DFT results

| Formula | Symmetry | System | Theory | Remark | Result | experimental value |
|---|---|---|---|---|---|---|
| CaF2-type nickel disilicide(111) slab | - | 18.9-Å-thick slab | SevenNet-0 (machine-learned potential) | - | E_surf 0.77 J/m^2 | - |
| Gd2ThFe9 | R3m | - | PET-OMat-S (machine-learned potential) | - | average volume per atom 15.4 Å³ per atom | - |
| α-Ti | P63/mmc | (0001) surface, 6.9 Å film | DFT (r2SCAN) | - | DOS near EF (about ±0.2 eV) 2.082 states/eV per atom | - |
| AlInO₄Zn | R3m, #160 | neutral In antisite on the Al site (In_Al), 49-atom supercell, elemental reference states | PET-OMat-S (machine-learned potential) | - | defect formation enthalpy ΔHf 3.78 eV | - |
| ordered Zr₀.₅Ti₀.₅Si(100) slab | Pmn2₁, #31 | 7.5-Å-thick slab | DFT-PBE | - | average nearest-neighbor distance 2.506 Å; extent of the slab's atomic coordinates along the surface normal 5.752 Å; minimum interatomic distance 2.386 Å | - |
| ordered TiSi₀.₇₅Ge₀.₂₅ | Fmmm, #69 | neutral Ge antisite on the Ti site (Ge_Ti) (site 2 of 2), 32-atom supercell | DFT (LDA) | - | DOS near EF (about ±0.4 eV) 0.637 states/eV per atom | - |
| PdNi | P-6m2 | neutral Ni vacancy, 36-atom cell, Ni-rich | SevenNet-l3i5 (machine-learned potential) | - | defect formation enthalpy ΔHf 0.88 eV | - |
| Ga4Te3Se | P3m1 | neutral Li interstitial, under +2.25% of biaxial strain in the (0001) plane, 32-atom cell | PBE+D3(BJ) | - | largest displacement magnitude among host-lattice atoms 0.096 Å | - |
| ordered In₀.₂₅Ga₀.₇₅Te₀.₅Se₀.₅ | P3m1, #156 | Cd-on-In substitution (Cd_In), substituted fraction x = 1/4 | r2SCAN+D3(BJ) | - | lattice parameter a 4.004 Å; c lattice constant 16.29 Å; average distance from the dopant site to its 4 nearest neighbors 2.624 Å; atomic volume change ΔΩ/Ω0 -1.346 % | - |
| Al₂NP | P3m1, #156 | neutral P vacancy defect (Vac_P), 36-atom supercell, -2% in-plane biaxial strain, (0001)-oriented in the ordered crystal's frame, pure-element reservoirs | PBE+D3 | doubtful: it includes the strain energy of another functional's geometry | defect formation enthalpy ΔHf 0.92 eV | - |
| HfZrN2 | P4/nmm | P substituting for N (next to 1 Hf and 5 Zr), 1 in 16 | DFT-PBEsol | - | lattice parameter a 3.234 Å; c lattice constant 9.142 Å; average distance from the dopant site to its 6 nearest neighbors 2.411 Å; atomic volume change ΔΩ/Ω0 3.341 % | - |
| MnP-type nickel monosilicide | - | - | DFT-PBEsol | - | lattice parameter a 5.116 Å; b-axis length 3.354 Å; c lattice constant 5.505 Å; ρ_calc 6.102 g/cm3; average nearest-neighbor distance 2.265 Å; minimum interatomic distance 2.265 Å | a = 5.186, b = 3.331, c = 5.625 Å (powder X-ray diffraction, on the paper's own axes), density 5.86 g/cm³ (B31 (MnP type)) |